r2SCAN0 gives Mg7Si4O14(OH)2 [C2] a computed smallest direct gap of 7.87 eV.
HSEsol gives rock-salt lanthanum monotelluride [Fm-3m] a bulk modulus K of 65 GPa. As measured, LaTe (Fm-3m) has a bulk modulus of 60.6 GPa.
B3LYP predicts that beta′-MgAg has a mean atomic volume of 19 Å³/atom. In the lab, it shows a volume of 17.64 Å³/atom (diffraction).
BEEF-vdW predicts that calcium magnesium metasilicate diopside has a bulk modulus K of 100 GPa. Experiment gives it a bulk modulus of 113 GPa (diopside).
rVV10 predicts that orthorhombic ZnGeN2 [Pna21] has a mean atomic volume of 12 Å³/atom. As measured, it has a volume of 11.40 Å³/atom (diffraction).
HSE06 gives rock-salt strontia an isotropic shear modulus of 59.3 GPa, an aggregate Young's modulus of 147 GPa, a Poisson's ratio of a randomly oriented polycrystal of 0.236, a C11 of 176 GPa, a C12 of 51.3 GPa and a C13 of 51.3 GPa. Measurements on it find a shear modulus of 58.7 GPa, a Young's modulus of 142.3 GPa (300 K, Hill average of single-crystal elastic constants), a Poisson's ratio of 0.21 (cubic, 293 K, polycrystal average from single-crystal data), a C11 of 160.1 GPa (cubic, single crystal, 300 K) and a C12 of 45 GPa (ultrasonic pulse-echo).
DD-r2SCANH with spin-orbit coupling predicts that β-germanium(IV) sulfide [P2_1/c] (structure relaxed with r2SCAN+rVV10) has a computed smallest direct gap of 4.19 eV.
r2SCAN+rVV10 gives rutile-type chromium dioxide a net magnetization of 0.7 μB per atom. In experiments on CrO2 (P42/mnm), the saturation moment per atom is 0.69 μB (rutile).
revPBE+D3 predicts that AlTi4N3 MAX phase has an E_form of -1.6 eV/atom.
r2SCAN0 predicts that La3CuGeSe7 [P6_3] has an E_form of -1.8 eV/atom.
SCAN predicts that cadmium germanium phosphide chalcopyrite has a computed smallest direct gap of 1.12 eV. In experiments on it, the band gap is 1.8 eV (77 K, direct, E parallel c, photoluminescence).
vdW-DF3-opt2 gives aluminum tungstate [Pbcn] an a-axis length of 12.604 Å, a lattice constant b of 9.107 Å and a unit-cell parameter c of 9.186 Å.